Calculated properties

| compound | symmetry | system | theory | remark | formation energy [eV/atom] | measured |
|---|---|---|---|---|---|---|
| Ag2 K1 S4 Sb1 | No. 121 | - | vdW-DF-C09 | doubtful: it relaxed to a cell whose proportions differ from the given one's by over 8% | -0.47 | - |
| Hf1 S8 W3 | No. 187 | - | PBE | doubtful: it includes the strain energy of another functional's geometry | -0.94 | - |
| B2 C2 Gd1 | No. 127 | - | PBE+U | - | -0.41 | - |
| LiAlSn2P4 | I-4 | - | PET-OMat-S (machine-learned potential) | - | -0.30 | - |
| Ru5 Ta4 Ti1 | No. 123 | - | PBEsol | - | -0.38 | - |
| Si6 Ta3 V7 | No. 189 | - | PBE | - | -0.58 | - |
| Sn3Si5 | P3m1 | - | PBE | - | 0.21 | - |
| Al2PAs | R3m | - | rSCAN | - | -0.70 | - |
| Pt1 S4 Ti1 | No. 10 | - | LDA | - | -1.01 | - |
| O6 Pb2 Sn1 Ti1 | No. 25 | - | BLYP | doubtful: it includes the strain energy of another functional's geometry | -1.86 | - |
| cubic SrTiO₃ | - | initial space group: Pm-3m | PBE | - | -3.15 | formation enthalpy -1671 kJ/mol (298 K, Kubaschewski's thermochemical tables) |
| Ga2 N1 P1 | No. 164 | - | r2SCAN | doubtful: it includes the strain energy of another functional's geometry | 0.07 | - |
| TiMoS2Se2 | P3m1 | - | optB88-vdW | doubtful: it includes the strain energy of another functional's geometry | -1.01 | - |
| La2NiLiSb4 | P-4m2 | - | r2SCAN | - | -0.94 | - |
| Ge2 Hf1 O8 Ti1 | No. 21 | - | PBE | - | -2.41 | - |
| Li2MnMo3O8 | P63mc | - | r2SCAN | doubtful: it includes the strain energy of another functional's geometry | -2.22 | - |